Simulation summary

Q: What does r2SCAN give for rocksalt hafnium mononitride in Fm-3m?
A: The average volume per atom is 11.6 Å³/atom.
As measured, it has a volume of 11.53 Å³/atom (diffraction).

Task: estimate the r²SCAN+D3(BJ) result for NbSeS in P-3m1.
Answer: density ρ 5.426 g/cc, mean nearest-neighbour (NN) spacing 2.533 Å, cell parameter a 3.392 Å, cell length c 25.06 Å and average of the 6 shortest interatomic distances from the Nb site 2.534 Å

Q: What does MACE-MPA-0 (machine-learned potential) give for Hg2ZnS3 in P3m1?
A: The average volume per atom is 24.7 Å³/atom.

Task: estimate the PBE result for Al3As2Sb in P3m1 (+4.5% shear strain between [11-20] and [1-100]).
Answer: calculated energy gap 0.47 eV

Task: estimate the PBEsol result for Lu2Zn17 in R-3m (+1.6% biaxial strain in the (0001) plane).
Answer: average volume per atom 15.3 Å³/atom
In the lab, unstrained Lu2Zn17 (R-3m) shows a volume of 15.85 Å³/atom (diffraction).

Task: estimate the PBEsol result for In3P2As in P3m1.
Answer: formation energy -0.20 eV/atom

Q: What does PBE give for Al3P2As in P3m1 (+1% uniaxial strain along [0001], other dimensions held)?
A: The frequency of the lowest Γ-point optical mode (negative values denote imaginary frequencies) is 54.13 cm^-1 and the average electronic part of the relative permittivity is 8.621.

Task: estimate the MACE-MPA-0 (machine-learned potential) result for Sr3AlNbO7 in I4mm.
Answer: frequency of the lowest Γ-point optical mode (negative values denote imaginary frequencies) 72.49 cm^-1